| Compound | Symmetry | Case | experiment | Functional | Remark | Result |
|---|---|---|---|---|---|---|
| Ca2Ag4Zn3Al | C222, no. 21 | - | - | WC | doubtful | near-Fermi-level density of states (DOS, window half-width ≈ 0.4 eV) 0.414 states/eV per atom |
| Ta2NbWC4 | P4mm | - | - | PET-OMAD-S (machine-learned potential) | - | shear modulus (VRH average) 140.1 GPa; VRH Young's modulus 365.3 GPa; elastic constant C11 492.6 GPa; elastic constant C12 289.9 GPa; elastic constant C13 145.9 GPa; elastic constant C33 639.6 GPa |
| HfZrTiSe6 | Cm | - | - | r2SCAN+D3(BJ) | - | alloy formation enthalpy from the C2/m parent compounds Zr2TiSe6 and Hf2TiSe6 0.248 meV/atom |
| BaZrAs2O8 | P-3, no. 147 | Sb_As defect, on 1 of 6 sublattice sites | - | DFT-r2SCAN | - | lattice parameter a 5.406 angstrom; length of lattice vector c 7.641 angstrom; average bond length at the dopant site (4 nearest neighbors) 1.868 angstrom; relative change in mean atomic volume 2.804 % |
| (11-20) LiNbO3-type magnesium metastannate surface | - | 7.9 Å thick | - | HSEsol | - | CBM depth below vacuum 5.15 eV |
| CuPtSb | F-43m | neutral Cu vacancy, 24-atom cell, from the pure elements | - | DFT-PBEsol | - | formation energy E_f 0.31 eV |
| (100) FeCo3 surface | I4/mmm, no. 139 | 8.7 Å thick | - | DFT-PBEsol | - | near-Fermi-level density of states (DOS, window half-width ≈ 0.2 eV) 1.183 states/eV per atom; spin polarization near E_F -62.60 %; maximum atom-resolved spin moment 2.848 μ_B |
| In4Ga3AlP8 | Pm, no. 6 | neutral V_P defect (site 4 of 8), 32-atom supercell | - | DFT-r2SCAN | - | average displacement of first-nearest-neighbor atoms away from the defect site -0.090 angstrom; greatest distance moved by any host atom 0.510 angstrom |
| V4Rh | C2/m | (001) surface, 7.9 Å film | - | rev-vdW-DF2 | doubtful: it includes the strain energy of another functional's geometry | E_surf 3.08 J/m² |
| (110) HfTiNbPd surface | P4mm, no. 99 | 11.5 Å thick | - | r2SCAN+D3(BJ)-ATM | - | calculated band-gap energy 0.00 eV |
| PdPt3Si8 | C2/m | - | - | DFT-HSE06 | doubtful: the k-mesh, or the interpolation on it, may be too coarse | near-Fermi-level density of states (DOS, window half-width ≈ 0.4 eV) 0.251 states/eV per atom |
| SnGe3Pb5C | R3m, no. 160 | - | - | DFT (LDA) | doubtful: it includes the strain energy of another functional's geometry | ΔE_f 0.52 eV atom⁻¹ |
| VNb4O12 | P1, no. 1 | Mo_Nb defect (site 2 of 4), on 1 of 8 sublattice sites | - | DFT-HSE06 | - | substitutional energy 3.14 eV |
| ordered GaTe0.25S0.75 | Cm, no. 8 | two-dimensional crystal, 2-layer slab | - | HSE06+D3 | doubtful | ionization energy 5.33 eV |
| Sc2SnN | P63/mmc | (11-20) surface, 8.2 Å film | - | DFT (LDA) | - | near-Fermi-level density of states (DOS, window half-width ≈ 0.2 eV) 0.615 states/eV per atom |
| iron chromium sulfide (FeCr2S4) | C2/m, no. 12 | - | FeCr2S4 (Fd-3m): volume 17.83 Å³/atom (diffraction) | DFT-PBEsol | - | volume per atom 12.9 Å3/atom |